DFT results

compound  symmetry  case  theory  result  observed
Ga₇InSe₅S₃  P3m1, No. 156  -1.5% biaxial strain in the (0001) plane  HSE06+D3  lattice constant a 3.673 Å; lattice constant c 32.71 Å; density 4.754 g/cm³; mean distance to the nearest neighbour 2.418 Å; shortest distance from Ga to its first shell of neighbours 2.356 Å; longest distance from Ga to its first shell of neighbours 2.619 Å  -
IrCo3Ag  R3m  -  r²SCAN  lattice constant a 2.656 Å; lattice constant c 32.17 Å; density 12.08 g/cm³; mean distance to the nearest neighbour 2.530 Å  -
DyRuNi  Imma  -1.2% biaxial strain in the (100) plane  PBEsol  lattice constant a 5.077 Å; lattice constant b 5.024 Å; lattice constant c 7.355 Å; density 11.41 g/cm³; mean distance to the nearest neighbour 2.672 Å; shortest distance from Ni to its first shell of neighbours 2.512 Å  -
ScAg5As  P4/mmm  -1% biaxial strain in the (001) plane  r²SCAN  lattice constant a 4.235 Å; lattice constant c 7.482 Å; density 8.156 g/cm³; mean distance to the nearest neighbour 2.781 Å; shortest distance from Sc to its first shell of neighbours 2.940 Å; longest distance from Sc to its first shell of neighbours 2.995 Å  -
TlZr₅  Cmmm, No. 65  +1.6% biaxial strain in the (010) plane  r²SCAN  lattice constant a 4.533 Å; lattice constant b 13.62 Å; lattice constant c 4.487 Å; density 7.918 g/cm³; mean distance to the nearest neighbour 3.187 Å; shortest distance from Zr to its first shell of neighbours 3.187 Å  -
Ru₃Ba₂O₈  C2/m, No. 12  -3.6% biaxial strain in the (001) plane  r²SCAN  lattice constant a 11.42 Å; lattice constant b 6.123 Å; lattice constant c 5.641 Å; density 6.293 g/cm³; mean distance to the nearest neighbour 2.061 Å; shortest distance from O to its first shell of neighbours 1.936 Å  -
CH₃SiNO  Pnma, No. 62  -  HSE06+D3  lattice constant a 7.978 Å; lattice constant b 6.502 Å; lattice constant c 7.114 Å; density 1.316 g/cm³; mean distance to the nearest neighbour 1.349 Å; shortest distance from N to its first shell of neighbours 1.191 Å  a = 7.96, b = 6.52, c = 7.1 Å (single crystal, 138 K, single-crystal X-ray diffraction, on the paper's own axes)
SnGeSe₂  P2₁/c, No. 14  -  r2SCAN+rVV10  lattice constant a 7.926 Å; lattice constant b 4.568 Å; lattice constant c 11.26 Å; density 5.691 g/cm³; mean distance to the nearest neighbour 2.611 Å; β of the conventional cell 90.98 °  -